Computed values

Q: What does TASK give for C6H12N2S4 [No. 2] (remark: doubtful)?
A: The hole mass (harmonic mean over directions) is 2.623 m_e.

Q: What does HSE06 give for Li2MgSiTe4 [No. 82] (in the unit cell of Li2MgGeTe4)?
A: The calculated smallest direct gap is 2.672 eV.

Task: estimate the PET-OMAD-S (machine-learned potential) result for Ca2Ir4ZnSi3 [No. 115].
Answer: elastic constant C44 47.54 GPa, Poisson's ratio (Hill average) 0.348, longitudinal speed of sound in a polycrystal 4.761 km/s, transverse speed of sound in a polycrystal 2.300 km/s and elastic Debye temperature 301.4 K

Task: estimate the HSE06 result for W2Ru [P-3m1].
Answer: volume 15 Å³/atom

Q: What does MACE-MPA-0 (machine-learned potential) give for Al3BP3Sb [No. 38]?
A: The bulk modulus is 90 GPa.

Q: What does r²SCAN give for Ru2Nb2C3 [C2/m]?
A: The lattice constant a is 10.32 Å, the lattice constant b is 3.227 Å, the lattice constant c is 5.216 Å, the density is 8.434 g/cm³, the mean distance to the nearest neighbour is 2.089 Å and the β of the conventional cell is 105.9 °.

Q: What does SCAN give for IrRhGe4 [P4/mmm]?
A: The volume is 17 Å³/atom.

Task: estimate the r²SCAN result for NbCrMo2C2N2 [No. 164] (under uniaxial strain of +3% in the [11-20] direction).
Answer: volume 10 Å³/atom

Q: What does PBEsol+DMFT give for Fe3Ag5CoNi [Pm]?
A: The calculated band gap is 0.0 eV.

Q: What does HSE06 give for Cd5Hg2S7 [No. 160]?
A: The calculated band gap is 1.4 eV.

Task: estimate the HSE06 result for CoPt3Ni4 [Imm2].
Answer: calculated band gap 0.0 eV

Task: estimate the r2SCAN+D3(BJ) result for GeAsSe [No. 52] (+0.75% (001) biaxial strain).
Answer: lattice constant a 5.120 Å, lattice constant b 10.26 Å, lattice constant c 11.80 Å, density 4.856 g/cm³, mean distance to the nearest neighbour 2.398 Å and shortest distance from Ge to its first shell of neighbours 2.360 Å
Measurements on GeAsSe (Pnna) find a = 5.062, b = 10.117, c = 11.687 Å (diffraction, on the paper's own axes). Measurements on unstrained GeAsSe (Pnna) find a density of 5.03 g/cm³ (X-ray density, X-ray diffraction).

Task: estimate the HISS result for NbCr3Al2C2 [No. 156] (under biaxial strain of -3% in the (0001) plane, other dimensions fixed).
Answer: calculated band gap 0.0 eV

Task: estimate the r²SCAN result for PtPd2Cu9 [No. 139] (I4/mmm site ordering, fraction of unlike pairs = 67%).
Answer: energy of formation -0.1 eV/atom

Task: estimate the HSE06 result for MgNiSn2O6 [R3] (spins alternating (10-11) planes).
Answer: calculated band gap 3.8 eV

Task: estimate the LDA result for ScAu2O4 [No. 88].
Answer: calculated band gap 0.0 eV

Q: What does r²SCAN give for ordered Sr0.25Ca0.75Ni [No. 156]?
A: The elastic constant C13 is 11.48 GPa, the elastic constant C33 is 42.72 GPa, the elastic constant C44 is 6.07 GPa, the largest spin moment on one atom is 0.208 μB, the Poisson's ratio (Hill average) is 0.302 and the longitudinal speed of sound in a polycrystal is 3.763 km/s.

Task: estimate the r2SCAN+D3(BJ)-ATM result for LiCa2RuO6 [No. 87] (under uniaxial strain of +1.6% in the [110] direction).
Answer: net moment 0.1 μB/atom

Task: estimate the PET-OMat-S (machine-learned potential) result for U2CoPtGe [No. 26].
Answer: shear modulus (Hill average) 37.70 GPa, Young's modulus (Hill average) 104.0 GPa, Poisson's ratio (Hill average) 0.379, longitudinal speed of sound in a polycrystal 3.634 km/s, transverse speed of sound in a polycrystal 1.605 km/s and elastic Debye temperature 205.0 K

Q: What does PET-OMat-S (machine-learned potential) give for Hf4GaS8 [F-43m] (remark: without LO-TO splitting)?
A: The top optical phonon is 323 cm-1.

Q: What does r²SCAN give for SrSn3Ti4O12 [No. 38] (remark: doubtful)?
A: The mean electron mass is 1.31 m_e.

Task: estimate the r²SCAN result for MnCoF6 [No. 148] (remark: not the ground state).
Answer: net moment 0.8 μB/atom

Q: What does rigid-ion Morse (force field) give for ScMg3AlO6 [No. 160]?
A: The shear modulus (Hill average) is 50.83 GPa, the Young's modulus (Hill average) is 137.8 GPa, the elastic constant C11 is 230.3 GPa, the elastic constant C12 is 135.0 GPa, the elastic constant C13 is 109.2 GPa and the elastic constant C33 is 266.1 GPa.

Q: What does r²SCAN give for Ti2Pt3Ni3 [Pmmm] (-1% uniaxial strain along [010])?
A: The volume is 13 Å³/atom.